DFT results

Compound  Space group  System  experiment  Theory  Remark  Result
Zn5Se3Te2  Imm2  -1% uniaxial strain along [001]  -  DFT (PBEsol)  -  average electron effective mass 0.09 mₑ
γ-GaSe  R3m, #160  (0001) plane strained biaxially by -1.6%  unstrained GaSe (R3m): band gap = 2.1 eV (Photoluminescence)  HSE06@PBE  doubtful: the step to a band edge, which was taken from another method's bands, may not hold here  calculated bandgap 1.76 eV
SnGeSSe3  Pm  +2.4% biaxial strain in the (001) plane  -  PET-MAD-S 1.6+D3(BJ) (machine-learned potential)  -  strain energy per atom 11.60 meV atom⁻¹; average in-plane stress (tensile positive) 3.131 GPa
Zn<sub>4</sub>S<sub>2</sub>SeTe  P3m1, #156  P3m1 atomic arrangement with 10% mixed pairs  -  PET-OMat-S (machine-learned potential)  -  energy relative to the P3m1 ordering with 20% unlike pairs -1.639 meV atom⁻¹
ordered Ga<sub>0.625</sub>Al<sub>0.375</sub>N  Cm, #8  Cm atomic arrangement with 50% mixed pairs  -  PET-MAD-S 1.6 (machine-learned potential)  -  E − E(P3m1 ordering) -1.203 meV atom⁻¹
HgS  P3221  -  electronic permittivity = 6.3 (α, in the basal plane), refractive index = 2.85 (red, hexagonal, at 589 nm, lower of two listed values)  DFT (PBE)  -  lowest zone-center optical phonon frequency (negative if imaginary) 33.89 cm^-1; average ε<sub>∞</sub> 6.340; long-wavelength index of refraction (isotropic average) 2.518
scandium niobium oxide ScNbO<sub>4</sub>  Cmmm, #65  -  -  SevenNet-l3i5 (machine-learned potential)  -  volume per atom 12.3 A^3/atom
cobalt nickel silicide CoNiSi<sub>2</sub>  Pmc2<sub>1</sub>, #26  -  -  DFT (PBE)  -  largest Ni–ligand distance in the first coordination shell 2.745 angstrom
Cu3ZnSSe3  Pm  -  -  DFT (PBE)  -  formation energy -0.25 eV per atom
Sr2TeCl2  Ibam  -  -  DFT (PBE)  -  formation energy -2.05 eV per atom
cadmium iodide CdI<sub>2</sub>  -  2D sheet  -  DFT-LDA  without LO-TO splitting  maximum zone-center phonon frequency (no LO-TO splitting) 156 cm^-1
tin molybdenum oxide SnMoO<sub>5</sub>  P2<sub>1</sub>/m, #11  (001) plane strained biaxially by -0.8%  -  rev-vdW-DF2  -  largest Mo–ligand distance in the first coordination shell 2.013 angstrom; strain perpendicular to the (001) plane 0.850 %
GaAl2Sb2As  Cm  -  -  SevenNet-l3i5 (machine-learned potential)  without LO-TO splitting  maximum zone-center phonon frequency (no LO-TO splitting) 325 cm^-1
ZrSiS  P4/nmm, #129  (110) plane strained biaxially by +0.8%  unstrained ZrSiS (tetragonal PbFCl-type, P4/nmm): highest zone-centre phonon = 347 cm⁻¹ (single crystal, 300 K, Raman spectroscopy)  PET-MAD-S 1.6 (machine-learned potential)  without LO-TO splitting  maximum zone-center phonon frequency (no LO-TO splitting) 332 cm^-1
ordered W<sub>0.5</sub>Mo<sub>0.5</sub>O<sub>3</sub>  P4cc, #103  (100) plane strained biaxially by -1.5%  -  r2SCAN meta-GGA  -  strain energy per atom 3.306 meV atom⁻¹; average in-plane stress (tensile positive) -2.726 GPa
europium iridium boride EuIr<sub>2</sub>B<sub>2</sub>  Fddd, #70  -  -  PBE+U  -  formation energy -0.64 eV per atom
lead zirconium titanium oxide Pb<sub>2</sub>ZrTiO<sub>6</sub>  Pmm2, #25  +1.6% biaxial strain in (001), no Poisson relaxation  -  SevenNet-l3i5+D3(BJ) (machine-learned potential)  -  strain energy per atom 5.612 meV atom⁻¹; average in-plane stress (tensile positive) 4.018 GPa
Hg<sub>3</sub>Se<sub>2</sub>Te  P6<sub>3</sub>mc, #186  -  -  Stillinger-Weber (force field)  -  arithmetic mean of the Voigt and Reuss shear moduli 16.51 GPa; modulus of elasticity (Hill average) 44.39 GPa; single-crystal elastic constant C11 69.65 GPa; single-crystal elastic constant C12 37.33 GPa; single-crystal elastic constant C13 34.38 GPa; single-crystal elastic constant C33 75.50 GPa
BaBrI  P3m1, #156  -  BaBrI (Pnma): optical gap = 5.35 eV (exciton peak in VUV luminescence excitation spectrum)  GW (G0W0 from LDA)  -  calculated minimum direct band gap 5.691 eV
SiO2  C2/c  -0.8% biaxial strain in the (010) plane  SiO2 (amorphous): electron mass = 0.5 m_e (film, tunnelling effective mass, thermally grown thin oxide, Fowler-Nordheim tunnelling)  DFT (PBEsol)  -  average electron effective mass 0.53 mₑ
Ti<sub>2</sub>Ta<sub>2</sub>NbVC<sub>6</sub>  Amm2, #38  -  -  r2SCAN meta-GGA  -  volume per atom 10.5 A^3/atom
magnesium cobalt manganese oxide Mg<sub>2</sub>CoMnO<sub>5</sub>  Ima2, #46  -  -  PBE+U  -  largest on-site spin moment 3.190 μ_B
Be<sub>4</sub>TeO<sub>7</sub>  F-43m, #216  -1.5% biaxial strain in (111), no Poisson relaxation  -  HSE06@PBE  -  calculated bandgap 3.54 eV
rubidium gold gallium chloride Rb<sub>2</sub>AuGaCl<sub>6</sub>  Fm-3m, #225  -  -  DFT (PBE)  -  calculated bandgap 0.00 eV
magnesium cadmium zinc selenide MgCdZn<sub>2</sub>Se<sub>4</sub>  Pm, #6  -  -  PET-OMAD-S (machine-learned potential)  -  volume per atom 24.7 A^3/atom
2H-WSe2  P63/mmc  +2% biaxial strain in the (0001) plane  unstrained WSe2 (P63/mmc): highest zone-centre phonon = 310 cm⁻¹ (resonant Raman scattering)  PET-MAD-S 1.6+D3(BJ) (machine-learned potential)  without LO-TO splitting  maximum zone-center phonon frequency (no LO-TO splitting) 305 cm^-1
PbSiP2  P3m1  -  -  PBE0@PBE  -  calculated bandgap 1.29 eV
platinum tantalum selenide Pt<sub>3</sub>Ta<sub>2</sub>Se<sub>8</sub>  Pbam, #55  (001) plane strained biaxially by -2%  -  PBE0@PBE  -  calculated bandgap 1.86 eV
Ga<sub>3</sub>SeS<sub>2</sub>  C2/m, #12  (010) plane strained biaxially by -0.8%  -  PBE+D3(BJ)  -  volume per atom 22.3 A^3/atom
Hg<sub>2</sub>Zn<sub>5</sub>S<sub>6</sub>Se  R3m, #160  (0001) plane strained biaxially by -0.75%  -  DFT (PBE)  -  strain perpendicular to the (0001) plane 0.494 %
cadmium manganese selenide Cd<sub>4</sub>MnSe<sub>5</sub>  R3m, #160  -  -  MACE-MPA-0 (machine-learned potential)  -  formation energy -0.59 eV per atom
indium gallium nitride InGa<sub>5</sub>N<sub>6</sub>  Cm, #8  +2% biaxial strain in (001), no Poisson relaxation  -  DFT (PBE)  -  harmonic mean of the directional hole effective masses 0.288 mₑ; strain energy per atom 10.85 meV atom⁻¹; average in-plane stress (tensile positive) 6.843 GPa